First-principles data

* Ag2BiGeO5 (space group P2_1/c): r2SCAN+rVV10 average volume per atom 14.3 Å^3/atom
* NaCa5Ni4O12 (space group C2): r2SCAN+U average volume per atom 11.2 Å^3/atom
* GaB (space group Cccm): DFT-r2SCAN average volume per atom 13.7 Å^3/atom
* GeSe3 (space group P-1): r2SCAN+rVV10 average volume per atom 29.5 Å^3/atom
* AlVO3 (space group R3c): r2SCAN+U average volume per atom 9.3 Å^3/atom
* K4FeTe3 (space group P2_13): DFT-r2SCAN average volume per atom 38.8 Å^3/atom
* Na3AgPdPtSe4 (space group Pmn21): r2SCAN+rVV10 average volume per atom 21.3 Å^3/atom
* GeWTe3 (space group P-1): r2SCAN+rVV10 average volume per atom 27.6 Å^3/atom
* Sc7Si3 (space group R-3): DFT-r2SCAN average volume per atom 20.8 Å^3/atom
* Cu2Au4O3 (space group Pm): DFT-r2SCAN average volume per atom 13.4 Å^3/atom
* Cs23Ti12O35 (space group P1): r2SCAN+U average volume per atom 23.6 Å^3/atom
* rubidium hexafluorogermanate (Rb2GeF6) (space group Cc): DFT-r2SCAN average volume per atom 18.9 Å^3/atom [experiment: Rb2GeF6 (P63mc): volume = 16.35 Å³/atom (diffraction)]
* manganous fluoride (MnF2) (space group Fd-3m): DFT-HSE06 average volume per atom 32.1 Å^3/atom [experiment: MnF2 (P42/mnm): volume = 13.10 Å³/atom (diffraction)]
* Ba5GeN2 (space group P-62c): DFT-r2SCAN average volume per atom 33.5 Å^3/atom
* NiCu2GeP4 (space group P1): r2SCAN+rVV10 average volume per atom 15.6 Å^3/atom
* Pd2Te3 (space group P6_3/mmc), ISPIN = 1: r2SCAN+rVV10 average volume per atom 23.1 Å^3/atom
* Ca2SnS4 (space group Fdd2): r2SCAN+rVV10 average volume per atom 23.2 Å^3/atom
* SrSiF6·2H2O (space group C2/m): DFT-r2SCAN average volume per atom 10.1 Å^3/atom
* Sr3AlWN5 (space group C2/c): DFT-r2SCAN average volume per atom 16.4 Å^3/atom
* diboron trioxide (B2O3) (space group P1): r2SCAN+rVV10 average volume per atom 13.7 Å^3/atom [experiment: B2O3 (P3121): volume = 9.05 Å³/atom (diffraction)]
* Mg3FeInN4 (space group Pna21): DFT-r2SCAN average volume per atom 12.9 Å^3/atom
* GaCrGeS5 (space group Cmc2_1): r2SCAN+rVV10 average volume per atom 22.6 Å^3/atom
* MgVCoPd5 (space group P4/mmm): DFT-r2SCAN average volume per atom 14.4 Å^3/atom
* Ga2RuO5 (space group C2/m): DFT-r2SCAN average volume per atom 12.2 Å^3/atom